Simulation summary

When ordered InP0.6As0.4 (space group Cm) (pressure: 2 GPa) is calculated with B3LYP, the calculated band gap is 1.34 eV. Measurements on InP0.6As0.4 (alloy, F-43m) find a band gap of 0.93 eV (film, 4 K, photoluminescence).
We ran r2SCAN meta-GGA on Y2ZrO3 (space group I4/mmm) and found that its volume is 13.3 Å³ per atom.
When Ru2CuNi (space group Pmm2) (constrained to the Ru2PtNi lattice) is calculated with r2SCAN meta-GGA, the mean distance to the nearest neighbour is 2.584 Å and the mean distance from the Cu site to its 12 nearest neighbours is 2.662 Å.
We ran DFT (PBEsol) on ZrTi2Pt3Si3 (space group P3m1) (remark: without LO-TO splitting) and found that its highest zone-center phonon is 332 cm⁻¹.
We ran HSE06 hybrid DFT on Cs2Mg2Si2O7 (space group P-31m) and found that its calculated band gap is 6.10 eV.
We ran HSE06 hybrid DFT on epsilon-Ag3Sn (space group Pmmn) and found that its volume is 19.1 Å³ per atom. Measurements on it find a volume of 18.49 Å³/atom (diffraction).
We ran HSE06 hybrid DFT on BaAgIn2Ge (space group Imm2) and found that its bulk modulus is 47 GPa.
When Cs2Cd2SnTe4 (space group C2/m) (uniaxial strain ε = -1% along [100]) is calculated with DFT (PBEsol), the lowest optical phonon at the zone centre (negative if imaginary) is 35.44 cm⁻¹, the mean electronic relative permittivity is 8.321 and the long-wavelength refractive index (mean over directions) is 2.885.
When Al4N3P (space group Pm) is calculated with vdW-DF-cx, the hole mass (harmonic mean over directions) is 0.390 m_e.
When LaFe2SiP (space group I4mm) is calculated with HSE06 hybrid DFT (remark: without LO-TO splitting), the highest zone-center phonon is 431 cm⁻¹.
When La2C (space group P-3m1) is calculated with r2SCAN meta-GGA, the density of states within about 0.2 eV of the Fermi level is 0.650 states/eV per atom, the mean Fermi velocity is 3.462 10⁵ m/s, the Drude plasma energy (mean over directions) is 2.960 eV, the Drude plasma energy (in the basal plane) is 3.080 eV, the Drude plasma energy (along c) is 2.706 eV and the resistivity times mean free path, ρλ (mean over directions) is 24.47 10⁻¹⁶ Ω m².
We ran HSE06 hybrid DFT on Zr4B2SbS (space group P-6m2) and found that its volume is 17.5 Å³ per atom.